| formula | symmetry | method | cell volume per atom [Å³/atom] | measured |
|---|---|---|---|---|
| cubic MgLiP | #215 | LAK | 18.2 | - |
| Np3Ir4Ge4 | Immm | r2SCAN | 18.4 | - |
| tetragonal CoNiAc2O6 | #123 | r2SCAN | 11.8 | - |
| LiTlSe2 | P-3m1 | HSEsol | 21.8 | - |
| orthorhombic MoGe2 | - | r2SCAN | 15.7 | volume 15.65 Å³/atom (diffraction) |
| orthorhombic CuTlSb2Te4 | #36 | r2SCAN+rVV10 | 31.2 | - |
| rhombohedral Pb2CaSb2 | #166 | r2SCAN+rVV10 | 32.7 | - |
| monoclinic Hf3Li2O7 | #4 | HSE06 | 11.6 | - |
| cubic V2SiO4 | #227 | PBE+U | 10.3 | - |
| Sr2CuMnO5 | Pmmm | r2SCAN+U | 12.2 | - |
| hexagonal SnCuY | #186 | r2SCAN | 21.5 | - |
| BaBOF3 | P21 | PBE | 13.6 | BaBOF3 (Pnma): volume 14.17 Å³/atom (diffraction) |
| LuHf2N2 | R-3m | r2SCAN | 14.6 | - |
| tetragonal ZnTl2Br4 | #134 | r2SCAN+rVV10 | 30.6 | - |
| monoclinic Nb2BiGdO8 | #5 | r2SCAN | 12.9 | - |
| tetragonal CuAgSe | #129 | r2SCAN+rVV10 | 17.2 | CuAgSe (Pmmn): volume 17.57 Å³/atom (diffraction) |